Calculated properties

| crystal | space group | case | functional | remark | result | experimental value |
|---|---|---|---|---|---|---|
| SbPbS₂ | P6₃/mmc | - | GGA-PBEsol | - | electronic DOS in a window of about ±0.2 eV centered on the Fermi energy 0.341 states/eV per atom | - |
| WMo₂ | I4/mmm | - | GGA-PBE | - | electronic DOS in a window of about ±0.2 eV centered on the Fermi energy 0.571 states/eV per atom; mean magnitude of the group velocity on the Fermi surface 7.047 10⁵ m/s | - |
| Nb₂Ru₃Ag | R3̄m | on the lattice of Nb2Co3Ag | MS2 | - | electronic DOS in a window of about ±0.2 eV centered on the Fermi energy 1.480 states/eV per atom | - |
| rock-salt VN | - | - | optB86b-vdW | - | electronic DOS in a window of about ±0.2 eV centered on the Fermi energy 0.839 states/eV per atom; mean magnitude of the group velocity on the Fermi surface 4.429 10⁵ m/s | - |
| C40 NbSi2 | P6222 | - | GGA-PBEsol | - | electronic DOS in a window of about ±0.2 eV centered on the Fermi energy 0.366 states/eV per atom; polycrystalline shear modulus in the Voigt-Reuss-Hill approximation 148.5 GPa; Young's modulus (Voigt–Reuss–Hill average) 352.7 GPa; C11 372.1 GPa; C12 78.91 GPa; C13 82.54 GPa | shear modulus 153.2 GPa (single crystal, resonant ultrasound spectroscopy), Young's modulus 362.8 GPa (single crystal, resonant ultrasound spectroscopy), C11 380.2 GPa (single crystal, resonant ultrasound spectroscopy), C12 75.9 GPa (single crystal, resonant ultrasound spectroscopy), C13 88.3 GPa (single crystal, resonant ultrasound spectroscopy) |
| InPbSe₂ | P4/mmm | - | GGA-PBEsol | - | electronic DOS in a window of about ±0.2 eV centered on the Fermi energy 0.320 states/eV per atom; mean magnitude of the group velocity on the Fermi surface 6.006 10⁵ m/s | - |
| TaNbN | P4/nmm | +1.6% uniaxial strain along [110] | SCAN | - | electronic DOS in a window of about ±0.2 eV centered on the Fermi energy 0.509 states/eV per atom | - |
| ReMoS2Se2 | - | sheet, +0.5% biaxial strain in its plane | GGA-PBE | - | electronic DOS in a window of about ±0.2 eV centered on the Fermi energy 0.533 states/eV per atom; energy relative to the unstrained structure 0.349 meV atom⁻¹; mean in-plane 2D stress (positive = tensile) 0.480 N/m | - |
| famatinite (Cu₃SbS₄) | - | +0.75% biaxial strain in the (001) plane | LDA | doubtful | electronic DOS in a window of about ±0.2 eV centered on the Fermi energy 0.270 states/eV per atom | - |
| V2RuFe | P4/mmm | +1.6% biaxial strain in the (100) plane | GGA-PBEsol | - | electronic DOS in a window of about ±0.2 eV centered on the Fermi energy 1.204 states/eV per atom; DOS spin polarization near EF 43.71 %; maximum spin magnetic moment on a single atom 1.330 Bohr magnetons; energy relative to the unstrained structure 6.146 meV atom⁻¹; mean in-plane stress σ∥ (positive = tensile) 5.418 GPa | - |
| Pd4Sn2Si3 | Amm2 | on the lattice of Pd4Ge2Si3 | r²SCAN+rVV10 | - | electronic DOS in a window of about ±0.2 eV centered on the Fermi energy 0.365 states/eV per atom | - |
| HfNbO₄ | P4̄m2 | +2% uniaxial strain along [001] | RPBE | - | electronic DOS in a window of about ±0.2 eV centered on the Fermi energy 0.662 states/eV per atom | - |